Calculated properties

| formula | symmetry | system | lab value | method | remark | result |
|---|---|---|---|---|---|---|
| S3 Sb2 | P21/c | - | - | PET-OMat-S+D3(BJ) (machine-learned potential) | doubtful: it relaxed to a cell whose proportions differ from the given one's by over 8%; without LO-TO splitting | top optical phonon 331 cm-1 |
| Ge2 W1 | I4/mmm | - | - | mBEEF | - | density of states within about 0.2 eV of the Fermi level 0.222 states/eV per atom; mean Fermi velocity 4.554 10⁵ m/s |
| Mg1 Se5 Sr4 | R-3m | - | - | r2SCAN | - | mean electron mass 0.42 m_e |
| Ag1 Ca1 P1 Sr1 | F-43m | - | - | AM05 | without LO-TO splitting | top optical phonon 162 cm-1 |
| LaSi2Al2 | I4/mmm | - | - | r2SCAN | - | energy of formation -0.41 eV/atom |
| fluorite-type PtSn2 | - | +1% biaxial strain in the (111) plane | unstrained PtSn2 (Fm-3m): volume = 22.25 Å³/atom (diffraction) | HSE06 | - | volume 22.8 Å³/atom |
| cubic Laves phase ZrCo2 | - | +1.6% uniaxial strain along [001] | - | r2SCAN | - | phonon-limited resistivity at 300 K 47.6 μΩ cm |
| HfNbV4 | F-43m | - | - | r2SCAN+SOC | - | calculated band gap 0.00 eV |